{"formula": "ordered InTe0.5Se0.5", "sg": "#156", "xc": "PET-OMAD-S+D3(BJ) (machine-learned potential)", "mean atomic volume [Å³/atom]": 30}
{"formula": "PbSi3C4", "sg": "#215", "xc": "r2SCAN meta-GGA", "remark": "doubtful: it includes the strain energy of another functional's geometry", "formation enthalpy [eV per atom]": 0.2}
{"formula": "AgPt3Au2", "sg": "#5", "case": "(001) in-plane biaxial strain of -0.8%", "xc": "r2SCAN meta-GGA", "density of states within about 0.2 eV of the Fermi energy [states/eV per atom]": 0.612, "E_strain [meV atom⁻¹]": 1.703, "average in-plane stress (tensile positive) [GPa]": -2.126}
{"formula": "Fe4Co3Pd", "sg": "#229", "xc": "EAM (force field)", "lowest zone-centre optic mode frequency (negative when imaginary) [cm⁻¹]": 80.10}
{"formula": "matlockite-type BaFI", "sg": "P4/nmm", "case": "-1.5% uniaxial strain along [110]", "xc": "HSEsol", "calculated direct gap E_g,dir [eV]": 5.022}
{"formula": "RhCoAs", "sg": "#62", "case": "+3.6% uniaxial deformation along [010]", "xc": "DFT (PBE)", "calculated band gap [eV]": 0.0}
{"formula": "CdBiSbTe4", "case": "two-dimensional structure", "xc": "rSCAN", "remark": "doubtful", "electron effective mass [m0]": 0.10}
{"formula": "CsCl-type FeCo", "xc": "DFT (PBE)", "density of states within about 0.2 eV of the Fermi energy [states/eV per atom]": 0.720, "Fermi velocity averaged over the Fermi surface [10⁵ m/s]": 3.878, "near-E_F spin polarization [%]": -56.55, "largest local magnetic moment (spin contribution) [Bohr magnetons]": 2.750, "observed": "ordered moment 3 μB (CuZn type, for Fe, ordered state)"}
{"formula": "LiAsSe2", "sg": "#12", "xc": "r2SCAN meta-GGA", "shortest Li nearest-neighbor distance [angstrom]": 2.768}
{"formula": "ordered In0.5Ga1.5O3", "sg": "#8", "case": "(100) in-plane biaxial strain of +3.6%", "xc": "CHGNet 0.3.0 (machine-learned potential)", "mean atomic volume [Å³/atom]": 12}
{"formula": "ScInN2", "sg": "P3m1", "case": "+0.75% biaxial strain in the (0001) plane", "xc": "PET-OMat-S+D3(BJ) (machine-learned potential)", "mean atomic volume [Å³/atom]": 15}
{"formula": "CdCl2", "case": "two-dimensional structure, +1% in-plane uniaxial strain perpendicular to the shortest lattice vector", "xc": "DFT (PBEsol)", "remark": "without LO-TO splitting", "highest Γ-point phonon frequency [cm⁻¹]": 232}
{"formula": "Pb2GeSe3", "sg": "#164", "xc": "MACE-MPA-0 (machine-learned potential)", "incompressibility [GPa]": 49}
{"formula": "rhombohedral GeSe", "xc": "DFT-LDA", "G_VRH [GPa]": 38.90, "isotropic Young's modulus in the Voigt–Reuss–Hill (VRH) scheme [GPa]": 94.62, "stiffness matrix element C11 [GPa]": 129.7, "stiffness matrix element C12 [GPa]": 26.79, "stiffness matrix element C13 [GPa]": 34.88}
{"formula": "CrNbS4", "sg": "#65", "xc": "r2SCAN meta-GGA", "remark": "doubtful: it includes the strain energy of another functional's geometry", "formation enthalpy [eV per atom]": -0.9}
{"formula": "Cr3GeO8", "sg": "#47", "xc": "DFT (PBE)", "magnetization M [Bohr magnetons per atom]": 0.5}
{"formula": "Sr4As2O", "sg": "#139", "xc": "r2SCAN meta-GGA", "mean atomic volume [Å³/atom]": 28}
{"formula": "InFe3O6", "sg": "#146", "case": "under biaxial strain of +2% in the (0001) plane, other dimensions fixed", "xc": "DFT (PBEsol)", "remark": "doubtful", "E_strain [meV atom⁻¹]": 10.61}
{"formula": "Mg3Li2Au", "sg": "P-3m1", "case": "-1.5% biaxial strain in the (10-10) plane", "xc": "DFT (PBEsol)", "mean atomic volume [Å³/atom]": 17}
{"formula": "HfZr2CN2", "sg": "#107", "case": "(001) in-plane biaxial strain of +0.8%", "xc": "r2SCAN meta-GGA", "calculated band gap [eV]": 0.0}
{"formula": "WVSSe3", "sg": "#156", "xc": "DFT (PBE)", "calculated band gap [eV]": 0.0}
{"formula": "SnTeO4", "sg": "#65", "xc": "PBE0@PBE", "calculated band gap [eV]": 2.1}
{"formula": "Cu5Hg", "sg": "P3m1", "xc": "PET-OMAD-S (machine-learned potential)", "G_VRH [GPa]": 33.62, "isotropic Young's modulus in the Voigt–Reuss–Hill (VRH) scheme [GPa]": 92.98, "stiffness matrix element C11 [GPa]": 181.8, "stiffness matrix element C12 [GPa]": 130.3, "stiffness matrix element C13 [GPa]": 92.65, "stiffness matrix element C33 [GPa]": 197.0}
{"formula": "NbMoO5", "sg": "#38", "xc": "DFT (PBEsol)", "density of states within about 0.2 eV of the Fermi energy [states/eV per atom]": 0.283, "near-E_F spin polarization [%]": 22.17, "largest local magnetic moment (spin contribution) [Bohr magnetons]": 0.269}
{"formula": "B1 InP", "xc": "MACE-MPA-0 (machine-learned potential)", "G_VRH [GPa]": 36.61, "isotropic Young's modulus in the Voigt–Reuss–Hill (VRH) scheme [GPa]": 95.50, "stiffness matrix element C11 [GPa]": 146.0, "stiffness matrix element C12 [GPa]": 48.99, "stiffness matrix element C44 [GPa]": 30.30, "Hill-averaged Poisson ratio": 0.304, "observed": "InP (F-43m): shear modulus 33 GPa, Young's modulus 89 GPa, Poisson's ratio 0.292 (isotropic average of measured elastic constants)"}
{"formula": "GeSi3O8", "sg": "C2", "case": "-1.5% biaxial strain in the (001) plane", "xc": "DFT (PBE)", "largest Ge–ligand distance in the first coordination shell [angstrom]": 1.755, "ε_⊥ (normal to the (001) plane) [%]": -0.018}
{"formula": "SnSi4Ge5", "sg": "I-4", "case": "+1% uniaxial strain along [100]", "xc": "r2SCAN meta-GGA", "mean atomic volume [Å³/atom]": 23}
{"formula": "Sr2ZnBi2", "sg": "Ibam", "case": "+2.4% uniaxial strain along [001], other dimensions held", "xc": "r2SCAN meta-GGA", "remark": "doubtful", "density of states within about 0.2 eV of the Fermi energy [states/eV per atom]": 0.036}
{"formula": "V2O5", "sg": "C2/m", "case": "on the lattice of Nb2O5", "xc": "PBE+U", "calculated band gap [eV]": 1.2, "observed": "unstrained V2O5 (orthorhombic alpha-V2O5, Pmmn): optical gap 2.47 eV (powder, UV-Vis absorption)"}
{"formula": "CaCdSn2", "sg": "P4/mmm", "case": "-1.2% biaxial strain in the (001) plane", "xc": "RPBE", "density of states within about 0.2 eV of the Fermi energy [states/eV per atom]": 0.413}
{"formula": "famatinite Cu3SbS4", "sg": "I-42m", "case": "+1.5% biaxial strain in the (001) plane", "xc": "DFT (PBEsol)", "mean atomic volume [Å³/atom]": 19, "observed": "unstrained Cu3SbS4 (I-42m): volume 19.49 Å³/atom (diffraction)"}
{"formula": "Ru3Pt2Ni3", "sg": "P4mm", "case": "on the lattice of Fe3Pt2Ni3", "xc": "DFT (PBEsol)", "density of states within about 0.2 eV of the Fermi energy [states/eV per atom]": 1.177}